How well do first-principles methods describe Na4ZrMo4O16 (I41/a)?

Volume
- calculated, r2SCAN: 14.19 Å³/atom
- measured: 14.21 Å³/atom (diffraction)